As measured, AlN (hexagonal, P63mc) has a band gap of 5.9 eV (293 K). When AlN in P-6m2 is calculated with DFT-r2SCAN, the theoretical band gap is 0.76 eV. We ran PBE0 on CO4Si in P-3m1 and found that its theoretical band gap is 4.14 eV. Experimentally, MnPS3 (C2/m) has a band gap of 3.0 eV (monoclinic). We ran r2SCAN0 on MnPS3 in C2/m and found that its theoretical band gap is 3.76 eV. Experimentally, Ba2O6TiZr (alloy, Pm-3m) has a band gap of 3.3 eV (diffuse reflectance). We ran DFT (LDA) on Ba2O6TiZr in P4/mmm and found that its theoretical band gap is 2.27 eV. When Ge2SbScTe5 in P3m1 ((0001)-plane biaxial strain: +1%) is calculated with DFT-HSE06, the theoretical band gap is 0.63 eV. Experiment gives unstrained F3KNi (cubic perovskite, Pm-3m) a band gap of 6.2 eV (approximate value). We ran DFT-PBEsol on cubic perovskite F3KNi (+1.5% (001) biaxial strain, out-of-plane dimension fixed) (remark: not the ground state) and found that its theoretical band gap is 0.51 eV. We ran HSE06@PBE on AlGaInP3 in P3m1 (input structure: variant 2 in space group P3m1) and found that its theoretical band gap is 1.69 eV. We ran PBE0 on Cu3GaIn2Se6 in P-4m2 (+1% (001) biaxial strain, out-of-plane dimension fixed) and found that its theoretical band gap is 1.36 eV. When BaCuO3Sr in Imm2 (+2% (001) biaxial strain, out-of-plane dimension fixed) is calculated with DFT-PBE, the theoretical band gap is 0.00 eV. When FeHO2 in P-1 is calculated with DFT-PBEsol, the theoretical band gap is 0.34 eV. When AlAsCa2O6 in Fm-3m (P = 6 GPa) is calculated with DFT-PBEsol, the theoretical band gap is 2.36 eV. We ran PBE0 on CaZn2P2 in P-3m1 (-1.5% biaxial strain in the (10-10) plane) and found that its theoretical band gap is 2.03 eV. Measurements on unstrained NaS2Yb (R-3m) find a band gap of 2.7 eV (optical absorption). When NaS2Yb in R-3m (-1% strain applied along the [0001] axis) is calculated with DFT-HSE06 (remark: 4f levels left out), the theoretical band gap is 3.30 eV. We ran DFT-PBE on Nb2Se3Te in P3m1 (at 4 GPa) and found that its theoretical band gap is 0.00 eV. When NaNbO6Sb2 in P4mm (P = 4 GPa) is calculated with HSE06@PBE, the theoretical band gap is 1.55 eV. In experiments on unstrained TaFeSb (F-43m), the band gap is 0.53 eV (room-temperature FTIR reflectance). We ran GW (G0W0 from PBE) on half-Heusler TaFeSb in F-43m (+3% uniaxial strain along [110]) and found that its theoretical band gap is 0.50 eV. When Si2GeN4 in P21/m (+2.4% biaxial strain in the (100) plane) is calculated with DFT-PBEsol, the theoretical band gap is 3.13 eV. We ran r2SCAN+rVV10 on GaIn3PSb3 in Pmm2 (with the lattice vectors of In3GaAsSb3) and found that its theoretical band gap is 0.00 eV. In the lab, BN (phase not stated) shows a band gap of 6.4 eV (300 K, indirect). We ran HSE03 on BN in Fm-3m and found that its theoretical band gap is 1.90 eV. When Al2AsSb in P3m1 is calculated with GW (G0W0 from LDA), the theoretical band gap is 0.58 eV. We ran rSCAN on ThCr2Si2-type As2BaRh2 (+2% strain applied along the [100] axis) and found that its theoretical band gap is 0.00 eV. We ran HSE06@PBE on GaIn5Se4Te2 in P3m1 (+1.5% strain applied along the [11-20] axis) (remark: doubtful: the gap is so narrow that the bands may be crossed or inverted) and found that its theoretical band gap is 0.03 eV. When wurtzite MnN (+2% (0001) biaxial strain, out-of-plane dimension fixed) is calculated with DFT-PBEsol, the theoretical band gap is 0.00 eV. When AlGaN2 in P3m1 (with the lattice vectors of InAlN2) is calculated with DFT (LDA), the theoretical band gap is 1.65 eV. When an atomically thin sheet of SSeSn (strained +0.75% along both in-plane axes) is calculated with HSE06@PBE, the theoretical band gap is 1.64 eV. When O4TiV in I-4m2 (+3.6% (001) biaxial strain, out-of-plane dimension fixed) is calculated with DFT-r2SCAN, the theoretical band gap is 0.00 eV. When Ga3InN6Y2 in P31m is calculated with HSE06@PBE, the theoretical band gap is 2.09 eV. In the lab, Ba2BiO6Ta (R-3) shows a band gap of 3.2 eV (film, 40 nm, optical absorption). When Ba2BiO6Ta in Pmm2 is calculated with DFT-HSE06, the theoretical band gap is 2.89 eV. When KNbSe3 in R3m is calculated with GW (G0W0 from PBE), the theoretical band gap is 0.98 eV. When an atomically thin sheet of C2SbV is calculated with HSEsol, the theoretical band gap is 0.90 eV. We ran MS2 on β-O7Si2Y2 and found that its theoretical band gap is 5.21 eV. We ran r2SCANh on MoSeTe in P3m1 and found that its theoretical band gap is 0.90 eV.